Compound & Space group & Case & Theory & Remark & Result & experiment \\
\hline
a-SiO$_{2}$ slab with 4.1 surface OH per nm² & - & reaction OH* + aniline → NHPh* + H2O, 1.45 nm² cell & HSE06-D3(BJ)//r2SCAN+rVV10 & r2SCAN+rVV10 missed its lab check on barriers; one patch of a glass that a learned potential made; the slab has a lower form & activation energy from the adsorbed state 1.90 eV; apparent activation energy relative to the separated reactants 0.73 eV & - \\
product complex of the gas-phase ligand exchange Pt(MeCp)(CH3)3 + AlH(CH3)2 → PtH(MeCp)(CH3)2 + Al(CH3)3 & - & singlet & ωB97X-D3(BJ) & - & Al–C separation for the bond created by the reaction 1.97 Å; MBO(Al–C) for the bond formed during the reaction 1.05 & - \\
Cl substituting for Co at the Σ5 (310)[001] symmetric tilt grain boundary in fluorite CoSi2 & - & 1.12 solute atoms per nm² & r2SCAN meta-GGA & a lower structure may exist & shortest Cl–Si interatomic distance 2.32 Å; shortest Cl–Co interatomic distance 2.33 Å; QTAIM (Bader) atomic charge of the Cl solute -0.76 e; GB expansion along the plane normal, referenced to the clean GB 0.06 Å & - \\
gaseous SiHF & - & name: fluorosilylene & binary-encounter-Bethe (BEB) theory on Hartree-Fock orbitals with an ωB97M-V threshold & not checked against measurements & total electron ionization cross section at 10 eV 0.0653 Å²; total electron ionization cross section at 12 eV 0.476 Å²; total electron ionization cross section at 15 eV 1.01 Å²; total electron ionization cross section at 20 eV 1.91 Å²; total electron ionization cross section at 30 eV 3.30 Å²; total electron ionization cross section at 50 eV 4.33 Å² & - \\
LaRu2Si2 & I4/mmm & - & r2SCAN meta-GGA & - & a-axis length 4.229 Å; c-axis length 10.000 Å & a = 4.22, c = 9.951 Å (diffraction) \\
HexSH adsorbed on hydroxylated anatase TiO2(001), with 4.7 terminal OH per nm² & - & coverage 0.78 per nm², intact & HSE06-D3//r2SCAN+rVV10 & not checked against measurements; the real surface's reconstruction is left out & adsorption energy (negative if bound) -1.11 eV & - \\
substitutional N at the O site in a-InGaZnO with In:Ga:Zn = 10:1:1 & - & at an O site originally bonded to In at 2.08 Å, Zn at 2.09 Å, In at 2.11 Å, In at 2.52 Å & HISS & a learned potential made the glass; not checked against measurements, and a related check on crystals missed; one site in one model; may include the glass's own relaxation & transition level ε(+/-) measured down from the CBM 0.89 eV; transition level ε(+/-) measured from the VBM 1.95 eV & - \\
a-In-Zn-O (cation ratio In:Zn = 1:1) & - & O atom (bonded to 2 In and 2 Zn at 1.97 to 2.24 Å), defect-free, quenched sample 3 & LAK on r2SCAN geometries & such values missed their lab check; a learned potential made the glass & ¹⁷O QCC (C_Q) 2.01 MHz & - \\
InP (F-43m) with Te on 6.25% of the P sites (1.2×10²¹ cm⁻³) & - & periodic array of neutral dopants, at the undoped r2SCAN+rVV10 lattice, no spin-orbit coupling & TASK on r2SCAN geometries & not checked against measurements & change in energy on doping of the lowest level arising from the conduction band edge splitting -0.094 eV; Bloch spectral weight of the lowest-lying level of the split CB edge 90 %; doping-induced shift of the second-lowest level of the split conduction band edge 0.552 eV; spectral weight (split conduction band edge, 2nd-lowest level) 9 % & - \\
formation of cyclo[CH$_{2}$CH$_{2}$CH$_{2}$CH$_{2}$CH$_{2}$CH]* and H* from cyclo[CH$_{2}$CH$_{2}$CH$_{2}$CH$_{2}$CH$_{2}$CH$_{2}$]* on the Mo(321) facet & - & - & RPBE//rev-vdW-DF2 & not checked against measurements & reaction energy with each species adsorbed separately -0.73 eV & - \\
gaseous SiMe3I & - & - & PBE0-D3(BJ) & - & Si-C bond length (central atom to ligand) 1.863 Å; Si-I bond length (central atom to ligand) 2.475 Å; intrinsic atomic orbital charge on the central Si 1.06 e; q$_{Bader}$(Si), central atom 2.72 e & - \\
the gas-phase dissociative ionization e⁻ + HfCpMe → HfCp + CH3⁺ + 2 e⁻ & - & - & PBE0-D3(BJ)//ωB97X-D3(BJ) & not checked against measurements & 0 K thermochemical threshold energy 13.06 eV & - \\
L12 Al3Sc(111) / about 5 Å of melt-quenched TiN / L12 Al3Sc(111) junction & - & the lowest in energy of 3 small samples, listed from the bottom up, close-packed rows parallel, the two leads aligned & r2SCAN meta-GGA & a learned potential made the glass; the film has reacted with the leads & average net charge of the interlayer's nitrogen atoms from Bader partitioning -2.01 e; average net charge of the interlayer's titanium atoms from Bader partitioning 1.38 e & - \\
uncharged aqueous species [TiO(NO$_{3}$)(OH)(H$_{2}$O)$_{3}$] & - & distorted octahedral, singlet, ligand bound by 1 O; ligand, in any protonation state: nitrate & B3LYP-D4/C-PCM with no outer waters & - & bond length r(O-H) at the H bearing the most positive charge 0.972 Å; zero-point energy (ZPE) 277.7 kJ mol⁻¹; number of atoms directly bonded to the titanium atom 6 & - \\
zinc-blende GaAs & F-43m & Sn on Ga's site next to a vacancy of Ga, in the lowest form on its migration path & HSE06 hybrid DFT & a rival form or path lies close; the same calculation in r2SCAN missed its lab check & relaxation volume ΔV$_{rel}$ of the -2 charge state, Fermi energy at the valence band edge -5.9 Å^3; relaxation volume ΔV$_{rel}$ of the -2 charge state, Fermi energy at the conduction band edge -43.4 Å^3 & - \\
the aqueous cleavage of the Si-Ge bond of SiHF2-GeH3 (a cluster model of SiGe) by F⁻ & - & 3 further explicit waters, etchant at 1 mol/L, associative path & PBE0-D3(BJ)/SMD//B3LYP-D4 & this method missed its lab check; ωB97M-V's barriers for Ge and SiGe are far above those from measured etch rates & ΔG‡(25 °C, largest rise from reactants or any earlier minimum) 48.0 kJ mol⁻¹; log₁₀(k$_{TST}$/s⁻¹) per bond (25 °C, [etchant] = 1 M) 4.4 & - \\
N occupying the oxygen site in a-In$_{2}$O$_{3}$ & - & at an O site originally bonded to In at 2.07 Å, In at 2.08 Å, In at 2.14 Å & DD-PBE0 & a learned potential made the glass; not checked against measurements, and a related check on crystals missed; a single hole may be bound too weakly; one site in one model & transition level ε(+/0) measured down from the CBM 0.76 eV; transition level ε(0/-) measured down from the CBM 0.20 eV; transition level ε(+/0) measured from the VBM 1.90 eV; transition level ε(0/-) measured from the VBM 2.46 eV & - \\
a-Al$_{2}$O$_{3}$ slab with 7.2 surface OH per nm² & - & reaction [C6H6N]* + Ru(EtCp)2 → EtCp* + [C6H6N]Ru(EtCp) (Ru(EtCp)2 = bis(ethylcyclopentadienyl)ruthenium) at a full inhibitor layer of aniline (bound by aniline + OH* → C6H6N* + H2O; 4.5 per nm²), 1.11 nm² cell, gas at 10 Pa & transition-state theory on optB88-vdW//r2SCAN+rVV10 & not checked against measurements; a surface atom is drawn up, over an unknown barrier; an inhibitor lifts off the surface, over an unknown barrier; from a constrained structure, not a true saddle; one patch of a glass that a learned potential made; the slab has a lower form; with estimated vibrations & activation energy of the reaction from the adsorbed state, from the local Arrhenius slope at 250 °C 5.73 eV; decadic logarithm of the rate coefficient in s⁻¹ for reaction out of the adsorbed state at 250 °C -43.3; log10 of the reaction probability per surface collision at 250 °C -54.2 & - \\
low-density non-crystalline InGaZnO$_{4}$ (mass density 5.53 g/cm³) & - & O atom (neighbours Ga at 1.94 Å (which has 5 O), Zn at 2.02 Å (4 O), In at 2.11 Å (5 O), Zn at 2.27 Å (5 O)), defect-free, quenched sample 4, 1 eV broadening, energy scale calibrated to ZnO's measured peak & LAK with a full core hole on r2SCAN geometries & not checked against measurements; a learned potential made the glass & maximum cross-section σ$_{max}$ of the 1st of 2 O K-edge absorption peaks 0.92 Mb; oxygen K-edge photoabsorption cross section at peak 2 of 2 0.47 Mb & - \\
gaseous Ir(acac)2 & - & name: bis(acetylacetonato)iridium & r2SCAN-D4//ωB97X-D3(BJ) & not checked against measurements; an electronic state is unsure & vertical IP 6.76 eV; first adiabatic ionization energy 6.55 eV & - \\
dissociation of an isolated CrCl$_{4}$ molecule into CrCl$_{3}$ and Cl⁻ upon capture of a free electron & - & - & B2GP-PLYP-D3(BJ)//ωB97X-D3(BJ) & not checked against measurements & 0 K thermochemical threshold energy -0.72 eV & - \\
Cl-terminated Si$_{0.75}$Ge$_{0.25}$(001)-(2×1) at the in-plane lattice parameter of Si (−1.0% strain) & - & reaction SiH4(g) + Cl* → H* + SiH3Cl(g) (exchange with a surface group; the two bonds swap partners) at a surface Si atom, 2.36 nm² cell & transition-state theory on HSE06-D3(BJ)//r2SCAN+rVV10 & not checked against measurements; one random arrangement of the alloy & log10 of the reaction rate per free site in s⁻¹ from the gas at 1 Torr and 400 °C -7.6; log10 of the reaction rate per free site in s⁻¹ from the gas at 1 Torr and 600 °C -5.1; log10 of the reaction rate per free site in s⁻¹ from the gas at 1 Torr and 800 °C -3.5; log10 of the reaction rate per free site in s⁻¹ from the gas at 1 Torr and 1000 °C -2.4 & - \\
clean Ge(001)-2×1 at an in-plane strain of −3.0% & - & reaction PH3(g) → PH2* + H* (dissociative adsorption) at the two atoms of one dimer (bare Ge and bare Ge), 2.41 nm² cell & rev-vdW-DF2//r2SCAN+rVV10 & not checked against measurements & adsorption energy before reaction (negative if bound) -0.82 eV; reaction energy relative to the separated reactants -1.16 eV & - \\
the third intermediate in the aqueous cleavage of the Si-Si bond of SiF3-SiH3 (a cluster model of silicon) by OH⁻ & - & 3 further explicit waters, etchant at 1 mol/L, associative path; at this point: with the bond broken and a new group on the center & ωB97M-V/SMD//B3LYP-D4 & - & IAO charge on the central Si atom 2.12 e; IAO charge q(Si) of the leaving atom -0.29 e; Si-O Wiberg bond order (new bond) 0.89 & - \\